tetragonal K<sub>2</sub>PdH<sub>4</sub> (I4/mmm) by HSE06 hybrid DFT => theoretical minimum vertical gap between the valence and conduction bands 3.91 eV
trigonal YFeI (P-3m1), double counting: following, kelvin: 600 by PBEsol+DMFT at 600 K => magnetic-ion PDOS normalized to the total DOS at the poorer DMFT gap edge (0 when the gap is absent or determined by a wide band) 0.0 %
CeMg2Ni8B (R-3m) by r2SCAN meta-GGA => density 7.51 g/cm^3, energy relative to the most stable decomposition products 40 meV per atom, cohesion energy 4.50 eV per atom, DOS(E<sub>F</sub>) 0.55 per eV per atom
LiBa2InO4 (I-4) by r2SCAN meta-GGA => net spin moment 0.00 μB per atom
orthorhombic ordered Zr<sub>0.5</sub>Ti<sub>0.5</sub>Br<sub>2</sub> (Pmn2<sub>1</sub>) by r2SCAN+D3 => volume 24.7 Å3/atom
monoclinic Y<sub>2</sub>MgO<sub>2</sub>Br<sub>4</sub> (P2<sub>1</sub>/m) by r2SCAN meta-GGA => ΔE<sub>f</sub> -2.70 eV per atom
tetragonal Pb<sub>4</sub>Hg<sub>3</sub>Br<sub>10</sub> (I422) by r2SCAN+rVV10 => volume 31.7 Å3/atom
B2O3 (Fdd2) by HSE06 hybrid DFT => theoretical VBM–CBM gap 8.00 eV; vs experiment: B2O3 (amorphous): optical gap = 7.2 eV
tetragonal CuBe<sub>3</sub> (P-4m2) by DFT (PBE) => shear modulus G 139 GPa, E 310 GPa
EuHfO3 (Pnma) by DFT (PBE) => density 9.12 g/cm^3, energy relative to the most stable decomposition products -48 meV per atom, cohesion energy 6.84 eV per atom
CaMg3Zn2P4 (P-3m1) by r2SCAN meta-GGA => volume 19.1 Å3/atom
MnSO4 (Pmn21) by HSE06 hybrid DFT => net spin moment 0.00 μB per atom
monoclinic K<sub>2</sub>Ca<sub>3</sub>Ge<sub>8</sub> (C2/m) by r2SCAN meta-GGA => ΔE<sub>f</sub> -0.19 eV per atom
hexagonal LiCa<sub>2</sub>Sb (P6<sub>3</sub>/mmc) by DFT (PBE) => ΔE<sub>f</sub> -0.58 eV per atom
monoclinic BaSrFe<sub>2</sub>O<sub>5</sub> (C2) by r2SCAN+rVV10 => largest atomic magnetic moment 3.43 Bohr magnetons, magnetic polarization J 0.00 T, magnetic energy difference ΔE = E<sub>other</sub> − E<sub>FM</sub> (lowest-energy other order) -349 meV per magnetic atom
orthorhombic MgFeVO<sub>4</sub> (Imma) by r2SCAN+U => net spin moment 0.43 μB per atom
LuAcWO6 (P-31c) by HSE06 hybrid DFT => theoretical VBM–CBM gap 4.70 eV
monoclinic Cs<sub>3</sub>Zn<sub>4</sub>Sb<sub>5</sub>O<sub>18</sub> (C2) by r2SCAN+rVV10 => ΔE<sub>f</sub> -1.68 eV per atom
NaBaInP2 (P21/c) by DFT (PBE) => net spin moment 0.00 μB per atom
orthorhombic LiTaMoO<sub>6</sub> (P2<sub>1</sub>2<sub>1</sub>2) by r2SCAN+rVV10 => density 6.11 g/cm^3, energy relative to the most stable decomposition products 10 meV per atom, cohesion energy 6.26 eV per atom
monoclinic Cd<sub>2</sub>P<sub>3</sub>Cl (C2/c) by DFT (PBE) => theoretical VBM–CBM gap 1.13 eV; vs experiment: band gap = 1.87 eV (powder)
monoclinic TlGa<sub>2</sub>F<sub>7</sub> (C2/m) by r2SCAN+rVV10 => volume 14.0 Å3/atom
LuO(SH) (P4/nmm) by r2SCAN+rVV10 => net spin moment 0.00 μB per atom
BaCuSeF (P4/nmm) by DD-RSH-CAM with spin-orbit coupling => theoretical VBM–CBM gap 3.39 eV; vs experiment: band gap = 3.0 eV (P4/nmm, 298 K, bulk, undoped)